DFT results

When NbW$_2$MoSi$_8$ (P2/m) is calculated with PET-MAD-S 1.6 (machine-learned potential) (remark: without LO-TO splitting), the ω$_{max}$(Γ) is 428 cm⁻¹.

We ran DFT (PBEsol) on MgZn2Se3 (P3m1) (remark: without LO-TO splitting) and found that its ω$_{max}$(Γ) is 327 cm⁻¹.

When gadolinium(III) nitride (Fm$\bar{3}$m) (pressure: 12 GPa) is calculated with SevenNet-l3i5 (machine-learned potential) (remark: without LO-TO splitting), the ω$_{max}$(Γ) is 263 cm⁻¹.

We ran PET-MAD-S 1.6+D3(BJ) (machine-learned potential) on In2GaAl3N6 (Cm) (remark: without LO-TO splitting) and found that its ω$_{max}$(Γ) is 768 cm⁻¹.

We ran DFT (PBE) on nickel disilicide (Fm$\bar{3}$m) (uniaxial strain ε = +2.4% along [001]) (remark: without LO-TO splitting) and found that its ω$_{max}$(Γ) is 320 cm⁻¹.

When PdCo$_2$NiSi$_8$ (C2/m) is calculated with GFN1-xTB (tight binding) (remark: without LO-TO splitting), the ω$_{max}$(Γ) is 371 cm⁻¹.

We ran DFT (r2SCAN) on Zn2SeTe (R3m) (remark: without LO-TO splitting) and found that its ω$_{max}$(Γ) is 209 cm⁻¹.

When fluorite-type PtIn$_2$ ((001) plane strained biaxially by +1%) is calculated with DFT (r2SCAN) (remark: without LO-TO splitting), the ω$_{max}$(Γ) is 140 cm⁻¹.

We ran SevenNet-0 (machine-learned potential) on GeSn3S7Te (R3m) (remark: without LO-TO splitting) and found that its ω$_{max}$(Γ) is 294 cm⁻¹.

When Ga3AlN4 (P3m1) (-2.25% uniaxial strain along [0001]) is calculated with DFT (PBE) (remark: without LO-TO splitting), the ω$_{max}$(Γ) is 759 cm⁻¹.

When ordered In$_{0.5}$Ga$_{0.25}$Al$_{0.25}$Sb (R3m) is calculated with PET-MAD-S 1.6 (machine-learned potential) (remark: without LO-TO splitting), the ω$_{max}$(Γ) is 310 cm⁻¹.

When B$_6$N$_5$P (R32) is calculated with GFN1-xTB (tight binding) (remark: without LO-TO splitting), the ω$_{max}$(Γ) is 1376 cm⁻¹.

When Pb3ZrTi2O9 (P-3m1) is calculated with DFT (PBE) (remark: without LO-TO splitting), the ω$_{max}$(Γ) is 802 cm⁻¹.

When a freestanding sheet of TiSnSSe$_3$ is calculated with DFT (PBE) (remark: without LO-TO splitting), the ω$_{max}$(Γ) is 332 cm⁻¹.

When L12 AuCu3 (Pm-3m) (+1% uniaxial strain along [001]) is calculated with AM05 (remark: without LO-TO splitting), the ω$_{max}$(Γ) is 259 cm⁻¹.

When ordered Hf$_{0.25}$Zr$_{0.75}$N (Cmmm) is calculated with SevenNet-0 (machine-learned potential) (remark: without LO-TO splitting), the ω$_{max}$(Γ) is 482 cm⁻¹.

We ran MACE-MPA-0 (machine-learned potential) on BAl$_3$Sb$_2$As$_2$ (Amm2) (remark: without LO-TO splitting) and found that its ω$_{max}$(Γ) is 387 cm⁻¹.

We ran DFT (PBEsol) on cubic BaTiO3 (Pm-3m) (+1% uniaxial strain along [110]) (remark: without LO-TO splitting) and found that its ω$_{max}$(Γ) is 468 cm⁻¹. In experiments on unstrained BaTiO3 (P4mm), the highest zone-centre phonon is 515 cm⁻¹ (single crystal, Raman).

We ran SevenNet-l3i5 (machine-learned potential) on ordered Mg$_{0.5}$Zn$_{0.5}$HfO$_3$ (R3) (remark: without LO-TO splitting) and found that its ω$_{max}$(Γ) is 635 cm⁻¹.

When FeCo$_3$Pt$_2$ (P3m1) is calculated with EAM (force field) (remark: without LO-TO splitting), the ω$_{max}$(Γ) is 310 cm⁻¹.

When ordered GaTe$_{0.5}$Se$_{0.5}$ (P$\bar{6}$m2) (pressure: 1 GPa) is calculated with PET-MAD-S 1.6+D3(BJ) (machine-learned potential) (remark: without LO-TO splitting), the ω$_{max}$(Γ) is 310 cm⁻¹.

When wurtzite gallium mononitride is calculated with PET-OMAD-S+D3(BJ) (machine-learned potential) (remark: without LO-TO splitting), the ω$_{max}$(Γ) is 690 cm⁻¹. When it is measured, the highest zone-centre phonon is 692 cm⁻¹ (300 K, inelastic x-ray scattering).

We ran SevenNet-0 (machine-learned potential) on titanium orthosilicate (P2) (remark: without LO-TO splitting) and found that its ω$_{max}$(Γ) is 1128 cm⁻¹.

We ran PBE+D3 on In$_2$GaAs$_3$ (Imm2) ((001) plane strained biaxially by +2%) (remark: without LO-TO splitting) and found that its ω$_{max}$(Γ) is 257 cm⁻¹.